| Crystal | Symmetry | Case | Theory | Calculated direct gap E_g,dir [eV] | lab value |
|---|---|---|---|---|---|
| Ba2ZrTiO6 | #225 | - | RPBE | 2.274 | - |
| ferroelectric LiNbO3 | R3c | - | GW (G₀W₀@PBE) | 5.075 | smallest direct gap = 4.3 eV (single crystal, 298 K, direct transition) |
| tetragonal LaOBiS2 | - | - | PBE+D3(BJ)-ATM | 0.903 | band gap = 1.1 eV (layered BiS2-type, ceramic, 300 K, ultraviolet photoemission) |
| Ga4P2AsSb | #8 | shear strain of +0.75% between the [100] and [010] directions | r2SCAN+rVV10 | 0.202 | - |
| WMoS4 | - | ultrathin sheet, both in-plane lattice constants changed by +1% | HSE06@PBE | 2.143 | - |
| SiGe | R3m | +1.6% biaxial strain in the (0001) plane | GW (G₀W₀@PBE) | 0.795 | - |
| LiNbS3 | #148 | - | HSE06@PBE | 2.119 | - |
| CaZnW2O8 | #3 | - | GGA-PBEsol | 3.304 | - |
| sinoite (disilicon dinitride oxide) | - | +1% axial strain in the [100] direction | PBE0@PBE | 7.265 | - |
| LiAgSe | #129 | (001) biaxial strain, ε_∥ = +2%, ε_⊥ = 0 | PBE0 | 2.410 | - |
| molybdenum ditelluride | - | ultrathin sheet | HSE06@PBE | 1.515 | - |
| wurtzite aluminum antimonide | - | keeping the GaSb lattice | GGA-PBEsol | 1.072 | unstrained AlSb (zincblende, F-43m): smallest direct gap = 2.22 eV |
| Al3P2As | #156 | uniaxially strained by +1.5% along [0001], zero transverse strain | GW (G₀W₀@PBE) | 3.100 | - |
| cubic hafnium oxide | - | - | GGA-PBE | 4.000 | HfO2 (phase not stated): smallest direct gap = 5.9 eV |
| KBiO2 | #166 | under an applied pressure of 5 GPa | HSE06@PBE | 2.863 | - |
| monoclinic NaOH | P21/m | - | HSE06@PBE | 4.581 | - |
| cinnabar-type mercury selenide | - | keeping the HgS lattice | DFT-LDA | 0.603 | unstrained HgSe (F-43m): band gap = 0.0 eV (zero-gap material) |
| ZrBr4 | P2/c | on the lattice of ZrCl4 | HSE06@PBE | 3.679 | - |
| MgZnO2 | Ima2 | - | HSE06@PBE | 3.584 | MgZnO2 (alloy, P63mc): band gap = 4.5 eV (film) |
| LaSc2S4Br | #123 | - | GGA-PBE | 0.750 | - |
| Zn6S5Se | #115 | +3% axial strain in the [110] direction | GGA-PBEsol | 1.766 | - |
| cubic barium titanate | #221 | - | WC | 1.881 | band gap = 3.41 eV (thermal gap from high-temperature equilibrium conductivity (above 600 C), conductivity minimum vs PO2) |
| CdZnSeTe | P3m1 | - | HSE06@PBE | 1.544 | - |
| Zr5SiN8 | #216 | - | PBE0@PBE | 2.731 | - |
| SnSiSSe3 | - | sheet | HSE | 1.238 | - |
| Zn2SiGeP4 | Pc | +3.6% biaxial strain in the (010) plane, other dimensions held | HSE06@PBE | 1.879 | - |
| ScAlN2 | P4/mmm | -1% uniaxial strain along [100] | RPBE | 0.756 | - |
| HfZr3O8 | Pm | -1.2% biaxial strain in the (001) plane | HSE06@PBE | 6.314 | - |
| LiMg6InO8 | #123 | keeping the LiMg6GaO8 lattice | GGA-PBE | 2.964 | - |
| Cs4I3Br | Im-3m | at 3 GPa | HSE | 4.819 | - |
| orthorhombic zinc germanium nitride | - | ε_biax = -0.5% in the (001) plane | optB88-vdW | 1.671 | unstrained ZnGeN2 (Pna21): band gap = 3.2 eV |
| In3GaP4 | #215 | ε_biax = -3% in the (001) plane | GW (G₀W₀@PBEsol) | 1.409 | In0.75Ga0.25P (P63mc): band gap = 1.6 eV (nanostructure, 10 K, photoluminescence assigned to band-to-band emission) |